DFT results

compound & space group & system & measured & functional & remark & result \\
\hline
ScRhAu2 & P4/mmm & Mg substituting for Sc, 1 in 8 & - & r²SCAN & - & a-axis length 3.938 Å; c 4.245 Å; average bond length at the dopant site (12 nearest neighbors) 2.856 Å; lattice volume change on a per-atom basis -0.508 % \\
2H-CuAlO2 & P63/mmc & B substituting for Cu, 1 in 8 & - & mBEEF & doubtful: it includes the strain energy of another functional's geometry & substitutional energy 2.10 eV \\
monoclinic HfRuCo$_{2}$B & P2/m & - & - & r²SCAN & - & maximum atom-resolved spin moment 0.687 Bohr magnetons \\
Pb2SeTe & Pmmn & (100) surface, 8.8 Å film & - & r²SCAN & - & γ$_{surf}$ 0.25 J m-2 \\
rhombohedral Ta$_{6}$Zn$_{7}$ & R$\bar{3}$m & Al$_{\mathrm{Zn}}$ defect (6-fold site), 14.3% Al & - & HSE12s & - & mean density of states in a window of roughly ±0.4 eV centred on E$_{F}$ 0.351 states/eV per atom \\
cubic GdNiBi & F$\bar{4}$3m & - & - & CAM-B3LYP & - & computed largest E$_{g}$ near the Fermi energy 2.329 eV; computed gap between the highest occupied and lowest unoccupied levels 2.329 eV; maximum atom-resolved spin moment 7.072 Bohr magnetons \\
iridium monoboride & - & (100) film, about 8 Å thick & - & HSE & - & computed E$_{g}$ 0.00 eV \\
VCdI4 & - & neutral V vacancy in a sheet, 36-atom cell & - & r²SCAN & - & separation of the outermost nuclei along the surface normal 3.516 Å; mean outward displacement of first-shell atoms from the defect site 0.219 Å; maximum host-atom displacement Δr$_{max}$ 0.309 Å \\
hexagonal BaPtBi & P6$_{3}$/mmc & - & - & PET-MAD-S 1.6 (machine-learned potential) & - & heat of formation -0.88 eV/atom \\
tetragonal Ta$_{5}$Sb$_{4}$ & I4/m & (001) face, 3.5 Å film & - & GGA-PBEsol & - & γ$_{surf}$ 1.75 J m-2 \\
Fr2ScTlBr6 & Fm-3m & I substituting for Br, 1 in 24 & - & PET-MAD-S 1.6 (machine-learned potential) & - & substitutional energy 0.65 eV \\
orthorhombic Ni$_{5}$Au & Cmmm & - & - & PBEsol+DMFT & - & highest long-lived on-site d-electron moment in the paramagnetic (PM) phase 0.356 Bohr magnetons; largest unscreened (instantaneous) d-shell local moment 1.034 Bohr magnetons; mass enhancement m*/m 2.433 \\
orthorhombic Sr$_{2}$OBr$_{2}$ & Ibam & P$_{\mathrm{O}}$ defect, 1 in 6 & - & HSE & doubtful & computed largest E$_{g}$ near the Fermi energy 1.505 eV \\
tetragonal CsNa$_{2}$CuO$_{2}$ & I4/mmm & Va$_{\mathrm{Cs}}$[0] defect, 30-atom cell & - & r2SCAN+D4 & - & computed largest E$_{g}$ near the Fermi energy 2.062 eV; computed gap between the highest occupied and lowest unoccupied levels 0.000 eV \\
tetragonal Ta$_{5}$Nb$_{3}$Mn$_{4}$In$_{4}$ & I4mm & - & - & GGA-PBEsol & - & heat of formation -0.02 eV/atom \\
rhombohedral Pt$_{2}$Cu$_{2}$Al & R$\bar{3}$m & Fe$_{\mathrm{Pt}}$ defect, 1 in 14 & - & GGA-PBEsol & - & mean density of states in a window of roughly ±0.4 eV centred on E$_{F}$ 0.578 states/eV per atom; DOS spin polarization near E$_{F}$ -8.28 %; M$_{tot}$ per cell 3.924 Bohr magnetons; maximum atom-resolved spin moment 3.132 Bohr magnetons \\
NaYTl2Cl6 & R-3 & (10-10) surface, 8.7 Å film & - & r²SCAN & - & γ$_{surf}$ 0.31 J m-2 \\
monoclinic Rb$_{2}$TeN$_{2}$ & C2/c & Va$_{\mathrm{Rb}}$[0] defect, 30-atom cell & - & HSE & - & computed largest E$_{g}$ near the Fermi energy 2.484 eV; computed gap between the highest occupied and lowest unoccupied levels 0.000 eV; M$_{tot}$ per cell 1 Bohr magnetons; maximum atom-resolved spin moment 0.275 Bohr magnetons \\
monoclinic InAl$_{5}$Sb$_{5}$As & Pm & - & - & TPSS & doubtful: it includes the strain energy of another functional's geometry & heat of formation -0.15 eV/atom \\
TiSiC2 & P3m1 & (11-20) surface, 9.7 Å film & - & r²SCAN & - & nearest-neighbor distance averaged over all atoms 1.880 Å; slab thickness d between the centres of the outermost atoms 8.407 Å; minimum interatomic distance 1.785 Å \\
orthorhombic TiCoAl$_{4}$ & Amm2 & Va$_{\mathrm{Ti}}$[0] defect, 36-atom cell, from the pure elements & - & r²SCAN & - & defect formation energy 1.70 eV \\
Ni3Zn & Pm-3m & - & - & MACE-MPA-0 (machine-learned potential) & - & cell volume per atom 11.5 Å³/atom \\
monoclinic Ge$_{3}$Si & P2$_{1}$/m & - & - & HSE & - & computed lowest direct bandgap 0.565 eV \\
SrTe & P63/mmc & (11-20) surface, 11.5 Å film & bulk SrTe (Fm-3m): smallest direct gap 3.6 eV (optical spectroscopy) & HSE & - & computed E$_{g}$ 2.60 eV \\